HfZrSe3Te, freestanding sheet, in-plane strain: +0.5%, biaxial; DFT-r2SCAN; ionization potential (IP) 5.14 eV
Sn4S5Se3 [Cm], Cm order with 54% unlike pairs; PBE+D3 (remark: doubtful: it includes the strain energy of another functional's geometry); energy difference ΔE with respect to the Cm arrangement having 33% dissimilar-atom pairs -4.310 meV atom⁻¹
scandium aluminum nitride (Sc3AlN4) [C2/m, #12]; DFT-PBEsol; V/N 10.5 A^3/atom
GeSi2O6 [C222, #21], (001) in-plane biaxial strain of -1.5%, no out-of-plane cell relaxation; DFT-PBEsol (remark: doubtful); directionally averaged hole effective mass (harmonic mean) 2.622 m0
Fe2CoPd2 [I4mm]; DFT-PBEsol (remark: doubtful); net spin moment 1.57 μB per atom
AlB2N2As [Cm, #8]; rVV10 (remark: doubtful); directionally averaged hole effective mass (harmonic mean) 1.196 m0
Zr2CN [P4/mmm, #123]; DFT-r2SCAN; electronic DOS in a window of about ±0.2 eV centered on the Fermi energy 0.238 states/eV per atom; average band velocity magnitude at EF 8.469 10⁵ m/s
titanium niobium silicide (TiNbSi4) [Amm2, #38]; PET-OMat-S (machine-learned potential); bulk modulus B0 144 GPa
barium calcium lead oxide (BaCa2PbO) [P4/mmm, #123]; SevenNet-0 (machine-learned potential); lowest Γ-point phonon frequency excluding acoustic modes (imaginary reported as negative) 25.43 cm⁻¹
Ni8Ge3Si [P-6m2, #187]; DFT-PBEsol; electronic DOS in a window of about ±0.4 eV centered on the Fermi energy 0.548 states/eV per atom
YLuSi2O7 [C2, #5]; HSE06@PBE; calculated bandgap 6.52 eV
scandium gallium aluminum oxide (ScGaAl2O6) [R3, #146], under biaxial strain of +4.5% in the (0001) plane; HSEsol; calculated bandgap 4.83 eV
CdI2-type HfS2, uniaxial strain ∥ [1-100]: -1%; PBE+D3(BJ); average transverse strain 0.168 %
PbTiCl6 [R3]; PBE+D3(BJ); static k value 13.4
sodium bismuth fluoride (NaBiF6) [Fm-3m, #225]; MACE-MPA-0 (machine-learned potential); V/N 22.8 A^3/atom; vs measured: NaBiF6 (R-3): volume = 16.36 Å³/atom (diffraction)
hafnium titanium nitride (HfTiN2) [C2/m, #12]; MACE-MPA-0 (machine-learned potential); bulk modulus B0 256 GPa
gallium aluminum arsenide (Ga5AlAs6) [R3, #146]; DFT-PBE; mass per unit volume 4.825 g/cc; average nearest-neighbor distance 2.482 Å; length of lattice vector a 7.011 Å; lattice parameter c 20.01 Å; average distance from the As site to its 4 nearest neighbors 2.486 Å
NaTl2NiF6 [Fm-3m]; DFT-r2SCAN; net spin moment 0.30 μB per atom
SrGeMoO6 [P312, #149], under biaxial strain of -0.75% in the (11-20) plane; DFT-PBE; length of lattice vector a 5.131 Å; lattice parameter c 5.365 Å; mass per unit volume 4.749 g/cc; average nearest-neighbor distance 1.990 Å; d_min(Mo–first shell) 1.922 Å; distance from molybdenum to the furthest atom in its first coordination sphere 1.937 Å
HfSiO4 [Cmmm, #65]; DFT-PBE; V/N 10.4 A^3/atom; vs measured: HfSiO4 (I41/amd): volume = 10.73 Å³/atom (diffraction)
sodium scandium silver oxide (NaSc2AgO4) [C2/m, #12]; DFT-PBE; V/N 12.6 A^3/atom
AlTaO4 [P-4m2]; PW91; formation energy per atom -2.82 eV/atom
Mo3CB2 [Amm2, #38]; PET-OMAD-S (machine-learned potential); lowest Γ-point phonon frequency excluding acoustic modes (imaginary reported as negative) 158.9 cm⁻¹
gallium telluride (GaTe), freestanding sheet, uniaxially strained in-plane by +1%, normal to a shortest lattice vector; PBEsol+D3(BJ); E_strained − E_unstrained 0.738 meV atom⁻¹; uniaxial membrane stress (negative in compression) 0.597 N/m
In8N7As [Cm, #8], (100) in-plane biaxial strain of +2%, no out-of-plane cell relaxation; PET-MAD-S 1.6 (machine-learned potential); E_strained − E_unstrained 11.07 meV atom⁻¹; mean in-plane stress σ∥ (positive = tensile) 5.018 GPa
Ga3Al2P4As [Cm], +2% uniaxial strain along [001]; GLLB-SC; directionally averaged hole effective mass (harmonic mean) 0.295 m0
tantalum niobium carbide (Ta2Nb3C5) [P-6m2, #187]; DFT-r2SCAN; electronic DOS in a window of about ±0.2 eV centered on the Fermi energy 0.751 states/eV per atom
ZrNb4VN6 [P3m1]; PET-OMat-S (machine-learned potential); lowest Γ-point phonon frequency excluding acoustic modes (imaginary reported as negative) 74.96 cm⁻¹
Zn2SSe [R3m, #160]; PBE+D3 (remark: doubtful); calculated bandgap 1.54 eV
MgCoF4 [Cmmm]; revTPSS; maximum atom-resolved spin moment 2.707 μ_B
Ga3SbN4 [P-43m, #215], in the unit cell of Ga3AlN4; DFT-PBEsol; electronic DOS in a window of about ±0.2 eV centered on the Fermi energy 0.359 states/eV per atom
wurtzite AlSb, under biaxial strain of +2.4% in the (0001) plane; DFT-PBE (remark: doubtful); direction-averaged optical dielectric constant 12.34; n_avg (long-wavelength limit, mean over directions) 3.513; vs measured: unstrained AlSb (F-43m): electronic permittivity = 10.24, refractive index = 3.2 (optical region)